First-principles data

AlB3N4 (Imm2) (at 4.5 GPa) was studied in DFT-LDA (remark: doubtful), where its hole mass (harmonic mean over directions) equals 1.137 m_e.
Within DFT (PBE), PtNi3Ge4 (Pm) ((100)-plane biaxial strain: -1%) is found to have a volume of 14 Å³ per atom.
NiSi (Pmmn) (-1.2% uniaxial strain along [010]) was studied in DFT (PBEsol), where its volume equals 11 Å³ per atom. Measurements on unstrained NiSi (Pnma) find a volume of 12.09 Å³/atom (diffraction).
Within MACE-MPA-0 (machine-learned potential), InGa3Al2N6 (P-4m2) (-1.5% biaxial strain in the (001) plane) is found to have an energy relative to the unstrained cell of 3.604 meV/atom and a mean in-plane stress, positive in tension of -3.265 GPa.
Within B3LYP, rock-salt CaS (Fm-3m) (-1% uniaxial strain along [001]) is found to have a theoretical smallest direct gap of 4.769 eV. Experiment gives unstrained CaS (Fm-3m) a smallest direct gap of 5.3 eV.
Within DFT (PBEsol), ordered Zr0.5Ti0.5Si0.5Ge0.5 (Pmm2) is found to have a lattice constant a of 3.769 Å, a lattice constant b of 3.825 Å, a lattice constant c of 4.577 Å, a density of 6.036 g/cm³ and a mean distance to the nearest neighbour of 2.685 Å.
Within DFT (PBEsol), AlIn3NSb3 (R3m) is found to have a theoretical band gap of 0.0 eV.
Within SCAN, TiNbNO3 (P2_1) (in the ZrNbNO3 lattice) (remark: doubtful) is found to have an electron effective mass of 1.88 electron masses.
SnZnS2 (P4mm) (pressure: 2 GPa) was studied in rVV10, where its volume equals 23 Å³ per atom.
Within DFT (PBEsol), tantalum(V) oxide (Pmmn) (in the V2O5 lattice) (remark: doubtful) is found to have an electron effective mass of 0.98 electron masses.
Mn2Ni3Zn (P4/mmm) was studied in MACE-MPA-0 (machine-learned potential), where its bulk modulus equals 150 GPa.
Within r2SCAN meta-GGA, YMnC (P4/nmm) (remark: doubtful: it includes the strain energy of another functional's geometry) is found to have a formation energy of -0.2 eV per atom.
cubic perovskite caesium cadmium fluoride ((001)-plane biaxial strain: +2%) was studied in HSE06@PBE, where its theoretical smallest direct gap equals 6.529 eV.
FeGa2Te4 (P-42m) (+2% biaxial strain in the (001) plane, other dimensions held) was studied in MACE-MPA-0 (machine-learned potential), where its energy relative to the unstrained cell equals 5.690 meV/atom and its mean in-plane stress, positive in tension equals 1.390 GPa.
SrAgSeCl (P4/nmm) was studied in PBEsol+D3(BJ), where its theoretical band gap equals 1.3 eV.
Within DFT (PBEsol), Ge2SiN4 (Pm) (remark: doubtful) is found to have a formation energy of -0.5 eV per atom.
Within DFT (PBEsol), ordered Cd0.5Zn0.5O (P3m1) is found to have a lattice constant a of 3.374 Å, a lattice constant c of 5.632 Å, a density of 6.275 g/cm³ and a mean distance to the nearest neighbour of 2.016 Å.
Ge2ScSbTe5 (Cm) was studied in DFT (PBEsol), where its density equals 6.036 g/cm³, its mean distance to the nearest neighbour equals 2.812 Å, its lattice constant a equals 13.21 Å, its lattice constant b equals 5.932 Å, its lattice constant c equals 9.315 Å and its β of the conventional cell equals 134.3 °.
Within DFT (PBE), BeCo2O3 (Imm2) (-1% biaxial strain in the (001) plane) is found to have a largest spin moment on one atom of 2.208 μB, an energy relative to the unstrained cell of 1.003 meV/atom and a mean in-plane stress, positive in tension of -1.444 GPa.
Within DFT (PBEsol), ordered ZnS0.625Se0.375 (P3m1) ((0001)-plane biaxial strain: +1%) is found to have an electron effective mass of 0.14 electron masses.
Within LDA+U, ordered SrZr0.5Ti0.5O3 (I4/m) (remark: doubtful: it includes the strain energy of another functional's geometry) is found to have an energy relative to the Amm2 structure of -55.50 meV/atom.
β-elemental tin was studied in r2SCAN meta-GGA, where its density of states within about 0.2 eV of the Fermi level equals 0.458 states/eV per atom and its mean Fermi velocity equals 13.13 10⁵ m/s.
Within GW (G₀W₀@PBE), cubic BaTiO3 (Pm-3m) is found to have a theoretical smallest direct gap of 3.218 eV. As measured, it has a band gap of 3.41 eV (thermal gap from high-temperature equilibrium conductivity (above 600 C), conductivity minimum vs PO2).
beta-Nb2N (P-31m) (-1.2% biaxial strain in the (0001) plane) was studied in DFT (PBEsol), where its volume equals 13 Å³ per atom.